DFT results

Compound & Symmetry & Theory & Reuss bulk modulus at 300 K by r2SCAN [GPa] & experimental value \\
\hline
rhombohedral ordered Hf₀.₅Ti₀.₅N & No. 166 & r²SCAN+rVV10, Reuss's bound at 300 K & 268.8 & - \\
La2AlSb4 & P-4m2 & r²SCAN+rVV10, Reuss's bound at 300 K & 55.8 & - \\
Hf2AsTe2 & R-3m & r²SCAN+rVV10, Reuss's bound at 300 K & 34.1 & - \\
AlCr₂C MAX phase & - & r²SCAN, Reuss's bound at 300 K & 152.7 & bulk modulus = 166 GPa (compression in a diamond-anvil cell) \\
monticellite (MgCaSiO₄) & - & r²SCAN, Reuss's bound at 300 K & 104.0 & bulk modulus = 113 GPa (olivine, single crystal, 300 K, isothermal, K' fixed at 4, natural sample with minor Fe, high-pressure X-ray diffraction) \\
trigonal YLa₂O₃ & No. 164 & r²SCAN+rVV10, Reuss's bound at 300 K & 132.5 & - \\
tetragonal Sn₃CuBa & No. 107 & r²SCAN+rVV10, Reuss's bound at 300 K & 52.3 & - \\
hexagonal Sn₃Zr₅N & No. 193 & r²SCAN, Reuss's bound at 300 K & 121.6 & - \\
LuTiTaO6 & Pna21 & r²SCAN, Reuss's bound at 300 K & 191.8 & - \\